Computed values

Formula & Space group & System & Functional & Remark & Average volume per atom [Å³ per atom] & experimental value \\
\hline
C$_{2}$MgN$_{2}$S$_{2}$ & P2$_{1}$/c & - & MACE-MPA-0+D3(BJ) (machine-learned potential) & - & 17 & - \\
LiFeBr$_{4}$ & I$\bar{4}$ & - & r²SCAN0 & - & 32 & - \\
MoCo$_{5}$ & P$\bar{6}$2m & - & DFT (r2SCAN) & doubtful & 11 & - \\
Sr$_{2}$SnPbSi & Pm & - & optB88-vdW & - & 32 & - \\
rutile SnO2 & P42/mnm & +1.6% uniaxial strain along [110] & HISS & - & 12 & unstrained SnO2 (P42/mnm): volume = 11.91 Å³/atom (diffraction) \\
gamma′-gallium selenide & R$\bar{3}$m & - & r²SCAN+D3(BJ) & - & 25 & GaSe (P63/mmc): volume = 24.13 Å³/atom (diffraction) \\
Zn$_{3}$Ir & I4/mmm & - & HSEsol & - & 13 & - \\
HfTi3Si2C6 & P3m1 & - & hybrid DFT (HSE06) & - & 13 & - \\
Pb$_{3}$Hf$_{2}$SnO$_{9}$ & P3m1 & - & DFT (r2SCAN) & - & 14 & - \\
SbF$_{3}$ (antimony trifluoride) & Ama2 & - & r²SCAN+D3(BJ) & - & 16 & volume = 16.76 Å³/atom (diffraction) \\
Cs$_{2}$Mg$_{2}$AsSb & P4mm & - & DFT (LDA) & - & 31 & - \\
Rb$_{2}$Ra$_{2}$S$_{3}$ & C2/m & - & r²SCAN+D4 & - & 43 & - \\